Simulation summary

monoclinic Ag2GeS3 [Cc, #9], (001) plane strained biaxially by -3% by LDA -> computed bandgap energy 0.30 eV [measured: unstrained Ag2GeS3 (Cmc21): band gap = 1.98 eV (optical absorption edge)]